Compound & Symmetry & Case & measured & Theory & Remark & Result \\
\hline
β-MoSi₂ & - & +2.4% biaxial strain in the (10-10) plane & - & PBEsol & - & strain energy 23.29 meV/atom; mean biaxial stress (tension positive) 11.27 GPa \\
Ta₃WN₄ & #187 & - & - & LDA & - & N(E) within ~0.4 eV of EF 0.303 states/eV per atom \\
ZrTiMoN3 & Imm2 & - & - & LDA & - & N(E) within ~0.2 eV of EF 0.438 states/eV per atom \\
W2SSe3 & P-3m1 & - & - & r²SCAN+rVV10 & - & volumetric mass density 8.713 g/cm³; mean nearest-neighbor separation 2.492 angstrom; lattice constant a 6.571 angstrom; length of lattice vector c 6.490 angstrom; average nearest-neighbor distance at the 6-coordinate W site 2.513 angstrom \\
LaYPt₂ & #38 & - & - & PET-MAD-S 1.6 (machine-learned potential) & - & ΔEf -1.31 eV/atom \\
TiAuAl & P-6m2 & - & - & GAM & - & ab-plane ρ × λ 21.25 10⁻¹⁶ Ω m²; ρ0λ along c 7.648 10⁻¹⁶ Ω m² \\
YAuOSe & #129 & - & - & MS-PBEl & - & atomic volume 18.3 A^3/atom \\
PtSnSeS2 & C2/m & - & - & AK13 & - & calculated band-gap energy 1.67 eV \\
WNi₄ & #87 & - & volume = 11.67 Å³/atom (diffraction) & r2SCAN & - & atomic volume 11.4 A^3/atom \\
GaAl₄Sb₅ & #82 & - & - & r2SCAN & - & ΔEf -0.26 eV/atom \\
NiSe2 & P-3m1 & - & - & r²SCAN+D3(BJ) & - & minimum optical phonon frequency ω_min at the Γ point (imaginary modes negative) 134.8 cm-1 \\
Hf₂VCN₂ & #44 & on the lattice of Hf2TiCN2 & - & HISS & - & N(E) within ~0.2 eV of EF 0.152 states/eV per atom \\
Ni₅PTe₂ & #139 & - & - & r2SCAN & - & calculated band-gap energy 0.00 eV \\
LaInF₆ & #225 & +2% biaxial strain in the (001) plane & - & PBEsol & - & minimum optical phonon frequency ω_min at the Γ point (imaginary modes negative) 54.27 cm-1; direction-averaged optical dielectric constant 2.070; n_avg (long-wavelength limit, mean over directions) 1.439; optical birefringence (extraordinary minus ordinary) -0.002 \\
NaRbTa₂S₄ & #164 & - & - & PET-MAD-S 1.6 (machine-learned potential) & without LO-TO splitting & highest optical phonon frequency at Γ 357 cm-1 \\
RhNiMg₂ & #123 & - & - & MACE-MPA-0 (machine-learned potential) & - & Voigt–Reuss–Hill shear modulus 46.31 GPa; Hill-averaged Young's modulus 119.9 GPa; elastic modulus C11 168.5 GPa; elastic modulus C12 37.39 GPa; elastic modulus C13 83.03 GPa; elastic modulus C33 132.0 GPa \\
Sr₆AlFeO₂ & #225 & -1.5% uniaxial strain along [111] & - & BEEF-vdW & doubtful & atomic volume 27.8 A^3/atom \\
Ti₂Te₅Se & #6 & - & - & HSE06+D3(BJ) & - & atomic volume 23.6 A^3/atom \\
Cd₃ZnS₄ & #156 & - & - & HISS & - & calculated minimum direct band gap 2.822 eV \\
Li₃NbO₄ & #44 & - & - & PBEsol & - & minimum optical phonon frequency ω_min at the Γ point (imaginary modes negative) -40.72 cm-1 \\
CaZnTa₂N₂O₄ & #121 & - & - & mBEEF & - & direction-averaged hole mass mh (harmonic mean) 0.393 m₀ \\
Nb₄Au & #87 & - & - & HSE06 & - & N(E) within ~0.2 eV of EF 0.653 states/eV per atom \\
LaAg₂Al₂ & #139 & - & - & HSEsol & - & calculated band-gap energy 0.00 eV \\
Y₂Pt₂Ag & #71 & - & - & r2SCAN & - & λe-ph 0.292; mean free path of electrons at 300 K 8.327 nm \\
LaYGa2 & Amm2 & - & - & SevenNet-l3i5 (machine-learned potential) & - & ΔEf -0.61 eV/atom \\
Zr₂Ti₃VC₆ & #123 & - & - & PBEsol & - & elastic modulus C33 554.4 GPa; elastic modulus C44 160.6 GPa; Poisson's ratio (Voigt–Reuss–Hill average) 0.218; longitudinal sound speed in the polycrystalline material 9.191 km s⁻¹; speed of sound (shear waves, polycrystal) 5.518 km s⁻¹; θD^el 823.6 K \\
AlAgCu2 & P2/m & on the lattice of NiAgCu2 & - & WC & - & calculated band-gap energy 0.00 eV \\
Ti₂WZn & #225 & - & - & HSE06 & - & N(E) within ~0.2 eV of EF 0.700 states/eV per atom; average Fermi velocity 4.003 10⁵ m/s \\
MgCu₄Zn₂Ga & #123 & - & - & HSE06 & - & calculated band-gap energy 0.00 eV \\
B₇N₅P₂ & #119 & at 5 GPa & - & PBEsol & - & minimum optical phonon frequency ω_min at the Γ point (imaginary modes negative) 213.0 cm-1; average lattice thermal conductivity at 300 K 208.8 W/(m K); in-plane (⊥ c) lattice thermal conductivity at 300 K 253.8 W/(m K); directionally averaged lattice thermal conductivity at 300 K without isotope scattering 235.5 W/(m K) \\
KNaMgTe₂ & #119 & - & - & MS2 & - & ΔEf -0.97 eV/atom \\
Zr₄Co₄ZnAg & #12 & - & - & HSE06 & doubtful: the cells may be in different spin or electronic states, so their differences needn't come from the stated change & atomic volume 15.9 A^3/atom \\